GGA-PBEsol run on orthorhombic nickel monogermanide, (100) surface, thickness t = 8.0 Å finished: D(E) averaged from about 0.2 eV below to about 0.2 eV above E_F = 0.575 states/eV per atom
AM05 run on Ta-Nb compound TaNb in Cmme, (010) surface, thickness t = 7.0 Å finished: D(E) averaged from about 0.2 eV below to about 0.2 eV above E_F = 1.381 states/eV per atom
GGA-PBEsol run on La2Co3 in Cmce finished: D(E) averaged from about 0.2 eV below to about 0.2 eV above E_F = 0.902 states/eV per atom, near-E_F spin polarization = -28.31 %, largest atomic spin magnetic moment = 0.780 μB; vs measured: ordered moment 0.35 μB (powder, for Co, neutron diffraction)
GGA-PBE run on vanadium(IV) oxide(B), (001) surface, thickness t = 6.2 Å finished: D(E) averaged from about 0.2 eV below to about 0.2 eV above E_F = 0.351 states/eV per atom, near-E_F spin polarization = 93.10 %, largest atomic spin magnetic moment = 0.774 μB
GGA-PBEsol run on ruthenium monoaluminide in P2₁3, (001) surface, thickness t = 9.5 Å finished: D(E) averaged from about 0.2 eV below to about 0.2 eV above E_F = 0.856 states/eV per atom
GGA-PBEsol run on Ca-Bi compound CaBi₂ in Cmcm, (001) surface, thickness t = 11.3 Å finished: D(E) averaged from about 0.2 eV below to about 0.2 eV above E_F = 0.614 states/eV per atom
GGA-PBE run on Ni₆SiSe₂ in I4mm, (100) surface, thickness t = 5.3 Å finished: D(E) averaged from about 0.2 eV below to about 0.2 eV above E_F = 0.951 states/eV per atom
LDA (VWN) run on strontium aluminum silicide SrAl₂Si₂ in P3̄m1 finished: D(E) averaged from about 0.2 eV below to about 0.2 eV above E_F = 0.149 states/eV per atom
r²SCAN run on Co-Al compound Co₂Al in P3̄m1, (112̄0) surface, thickness t = 5.9 Å finished: D(E) averaged from about 0.2 eV below to about 0.2 eV above E_F = 0.654 states/eV per atom, near-E_F spin polarization = -43.59 %, largest atomic spin magnetic moment = 2.105 μB
LDA run on cobalt monoboride in Pnma (remark: doubtful) finished: D(E) averaged from about 0.2 eV below to about 0.2 eV above E_F = 0.171 states/eV per atom
GGA-PBE run on lanthanum iridium silicide LaIrSi₃ in I4mm, (100) surface, thickness t = 4.3 Å finished: D(E) averaged from about 0.2 eV below to about 0.2 eV above E_F = 0.657 states/eV per atom
LDA run on platinum monosilicide, (010)-oriented slab, about 7 Å thick, with palladium in place of the outermost platinum finished: D(E) averaged from about 0.2 eV below to about 0.2 eV above E_F = 0.384 states/eV per atom